{"formula": "tetragonal Ti2Ag2CoCuAl2", "sg": "P-4m2", "xc": "r²SCAN", "remark": "doubtful", "enthalpy of formation [eV/atom]": -0.19}
{"formula": "9R-ZnS", "sg": "R3m", "xc": "Stillinger-Weber (force field)", "C44 [GPa]": 20.48, "Poisson's ratio νH in the Hill approximation": 0.372, "polycrystalline P-wave velocity [km s⁻¹]": 5.162, "isotropic aggregate VS [km s⁻¹]": 2.329, "Debye temperature from elastic wave velocities [K]": 289.2, "experimental value": "ZnS (F-43m): transverse speed of sound 2.776 km/s (295 K, Voigt-Reuss-Hill average of measured elastic constants); ZnS (phase not stated): Poisson's ratio 0.28, Debye temperature 336 K (from elastic constants extrapolated to 0 K); ZnS (sphalerite, F-43m): longitudinal speed of sound 5.31 km/s (mean value for mineral)"}
{"formula": "hexagonal Cu3Sn", "sg": "P6_3/mmc", "xc": "WC", "remark": "doubtful", "average DOS within approximately ±0.2 eV of the Fermi level [states/eV per atom]": 0.274}
{"formula": "monoclinic C7H8N4Te", "sg": "P2_1", "case": "at 3 gigapascals", "xc": "r2SCAN+D3(BJ)", "remark": "doubtful: the cell isn't fully relaxed", "hole effective mass mh* harmonically averaged over directions [m₀]": 1.570}
{"formula": "Na2MnSnSe4", "sg": "I-4", "case": "+2.4% uniaxial strain along [001], other dimensions held", "xc": "PBEsol+DMFT", "largest paramagnetic-state d-shell local moment at long times [Bohr magnetons]": 4.745, "largest instantaneous d-electron local moment [Bohr magnetons]": 4.773}
{"formula": "tetragonal Gd2Zn2In", "sg": "P4/mbm", "case": "in the Gd2Cu2In lattice", "xc": "HSE06", "average DOS within approximately ±0.2 eV of the Fermi level [states/eV per atom]": 0.456, "spin polarisation near the Fermi level [%]": -3.92, "highest spin magnetic moment among all atomic sites [Bohr magnetons]": 7.273}
{"formula": "monoclinic Ca4Sn2S3O5", "sg": "Pm", "xc": "HSE06", "min. Ca–1NN distance [angstrom]": 2.249, "maximum first-shell bond length around calcium [angstrom]": 2.781}
{"formula": "orthorhombic CdTe", "sg": "Pnma", "case": "in the HgTe lattice", "xc": "B3PW91", "calculated bandgap [eV]": 1.99, "experimental value": "unstrained CdTe (sphalerite, F-43m): band gap 1.5 eV (at Γ)"}
{"formula": "alpha-NiMoO4", "sg": "C2/m", "case": "(001) in-plane biaxial strain of +1.6%", "xc": "HISS", "hole effective mass mh* harmonically averaged over directions [m₀]": 1.359, "highest spin magnetic moment among all atomic sites [Bohr magnetons]": 1.778, "experimental value": "unstrained NiMoO4 (C2/m): ordered moment 1.45 μB (for Ni, 1.5 K, neutron powder diffraction)"}
{"formula": "orthorhombic ordered Zn0.5Cd0.5S0.25Se0.5Te0.25", "sg": "Amm2", "xc": "optB86b-vdW", "remark": "doubtful: it includes the strain energy of another functional's geometry", "enthalpy of formation [eV/atom]": -0.56}
{"formula": "orthorhombic ZnZrO3", "sg": "Pnma", "xc": "MACE-MPA-0 (machine-learned potential)", "enthalpy of formation [eV/atom]": -2.61}
{"formula": "rhombohedral GdScP2", "sg": "R-3m", "xc": "MACE-MPA-0 (machine-learned potential)", "remark": "without LO-TO splitting", "highest Γ-point phonon frequency [1/cm]": 309}